{"compound": "As2 Ni3 Tb1", "space_group": "C2/m, no. 12", "method": "r²SCAN", "volume [Å³/atom]": 14.7}
{"compound": "Be2C", "space_group": "Fm-3m", "method": "r²SCAN+rVV10", "volume [Å³/atom]": 6.8, "experiment": "volume = 6.77 Å³/atom (diffraction)"}
{"compound": "Ca1 Se2 Sn1", "space_group": "P4/mmm, no. 123", "method": "r²SCAN", "volume [Å³/atom]": 26.8}
{"compound": "Ga6 Pd1", "space_group": "Cmcm, no. 63", "method": "r²SCAN", "volume [Å³/atom]": 17.6}
{"compound": "Pd1 Pt4", "space_group": "I4/m, no. 87", "method": "r²SCAN", "volume [Å³/atom]": 15.2}
{"compound": "Ga36 S1 Se35", "space_group": "P3m1, no. 156", "method": "HSE06+D3", "volume [Å³/atom]": 23.6}
{"compound": "nitratine (sodium nitrate)", "method": "r²SCAN", "volume [Å³/atom]": 12.2, "experiment": "volume = 12.28 Å³/atom (diffraction)"}
{"compound": "lanthanum chromate(V)", "space_group": "P2₁/c, no. 14", "method": "r²SCAN+rVV10", "volume [Å³/atom]": 13.5}
{"compound": "Gd1 O2 Sc1", "space_group": "R3̄m, no. 166", "method": "r²SCAN", "volume [Å³/atom]": 17.4}
{"compound": "Ag12Al11AsSe12S12", "space_group": "P1", "method": "r²SCANh", "volume [Å³/atom]": 23.0}
{"compound": "Al2 Co1 Y1", "space_group": "Cmcm, no. 63", "method": "r²SCAN", "volume [Å³/atom]": 17.6}
{"compound": "NaAlP2S6", "space_group": "Fdd2", "method": "r²SCAN+rVV10", "volume [Å³/atom]": 22.6}
{"compound": "Cl1 S6 Si1 Sm3", "space_group": "P2₁, no. 4", "method": "r²SCAN", "volume [Å³/atom]": 22.5, "experiment": "Cl1 S6 Si1 Sm3 (Pnma): volume = 23.10 Å³/atom (293 K, diffraction)"}
{"compound": "Pd5 Si1 Ti1", "space_group": "P4/mmm, no. 123", "method": "r²SCAN+rVV10", "volume [Å³/atom]": 14.8}
{"compound": "Au2 Gd1 In1", "space_group": "Fm3̄m, no. 225", "method": "r²SCAN", "volume [Å³/atom]": 21.4, "experiment": "volume = 20.89 Å³/atom (diffraction)"}
{"compound": "bixbyite indium(III) oxide", "method": "r²SCAN+rVV10", "volume [Å³/atom]": 13.0, "experiment": "volume = 12.94 Å³/atom (diffraction)"}
{"compound": "Mo32 Ni1 W32", "space_group": "Cm, no. 8", "system": "ISPIN = 1", "method": "r²SCAN", "volume [Å³/atom]": 15.8}
{"compound": "ZnRuO4", "space_group": "Cmmm", "method": "r²SCAN", "volume [Å³/atom]": 10.6}
{"compound": "As1 Cu1 Na2", "space_group": "Cmcm, no. 63", "method": "GGA-PBEsol", "volume [Å³/atom]": 20.5}
{"compound": "Pt17GeO36", "space_group": "P-3m1", "method": "optB86b-vdW", "volume [Å³/atom]": 11.7}
{"compound": "Ge1 In1 Se3", "space_group": "R3̄, no. 148", "method": "vdW-DF3-opt2", "volume [Å³/atom]": 25.5}
{"compound": "Ba2 O6 Sr1 Te1", "space_group": "R3̄, no. 148", "method": "r²SCAN", "volume [Å³/atom]": 15.9}
{"compound": "Nb2 Ru1 Ta2", "space_group": "R3̄m, no. 166", "method": "r²SCAN", "volume [Å³/atom]": 16.9}
{"compound": "As3 O12 Rb1 Zr2", "space_group": "R3̄c, no. 167", "method": "r²SCAN", "volume [Å³/atom]": 16.5}
{"compound": "B1 Se3 Y4", "space_group": "Cmmm, no. 65", "method": "r²SCAN", "volume [Å³/atom]": 23.1}
{"compound": "Li1 O2 Tl3", "space_group": "C2/m, no. 12", "method": "r²SCAN", "volume [Å³/atom]": 22.4}
{"compound": "Co2 Fe1", "space_group": "I4/mmm, no. 139", "method": "r²SCAN", "volume [Å³/atom]": 11.2}
{"compound": "Bi4 O8 Sr1", "space_group": "P1̄, no. 2", "method": "r²SCAN", "volume [Å³/atom]": 18.5}
{"compound": "S4 Se1 Zn5", "space_group": "I4̄, no. 82", "method": "HSE", "volume [Å³/atom]": 20.6}
{"compound": "Er2 S2 Te1", "space_group": "Immm, no. 71", "method": "r²SCAN+rVV10", "volume [Å³/atom]": 28.8}
{"compound": "Li2PdGe", "space_group": "F-43m", "method": "r²SCAN+rVV10", "volume [Å³/atom]": 13.5}
{"compound": "Cu2 Li1 Sn1", "space_group": "P6₃/mmc, no. 194", "method": "GGA-PBEsol", "volume [Å³/atom]": 14.7}